Task: estimate the PET-MAD-S 1.6 (machine-learned potential) result for AlB2-type MgB2 (No. 191).
Answer: volume 9.4 Å3/atom
Measurements on MgB2 (P6/mmm) find a volume of 9.68 Å³/atom (diffraction).

Task: estimate the PET-OMat-S (machine-learned potential) result for Hf5TiN6 (No. 164).
Answer: bulk modulus B0 251 GPa

Task: estimate the r2SCAN meta-GGA result for a neutral Ga-on-Sc antisite in ScGaAl2P4 (P4/mmm) (under +3% of biaxial strain in the (001) plane, 32-atom cell).
Answer: density of states within about 0.4 eV of the Fermi energy 0.265 states/eV per atom

Task: estimate the r2SCAN meta-GGA result for 6H-ZnS (10-10) (t_film = 7.8 Å).
Answer: ionization potential 5.31 eV
In experiments on ZnS (phase not stated), the ionisation energy is 7.5 eV.

Task: estimate the DFT-LDA result for In3Al2GaN6 (C2/m) (remark: doubtful: it includes the strain energy of another functional's geometry).
Answer: mixing energy relative to InAlN2 and InGaN2 in the R-3m structure 3.658 meV/atom

Q: What does PBE+D3(BJ) give for a sheet of In2SeS (P3m1) (2 layers)?
A: The orientationally averaged effective hole mass (harmonic average) is 3.204 mₑ.

Task: estimate the PET-OMAD-S (machine-learned potential) result for MgC2 (I4/mmm).
Answer: enthalpy of formation 0.48 eV/atom
When MgC2 (P42/mnm) is measured, the formation enthalpy is 21 kcal/mol (298 K).

Q: What does DFT (PBE) give for the (100) surface of Ni2GeSi (Pmn21) (6.8 Å film)?
A: The work function Φ is 4.61 eV.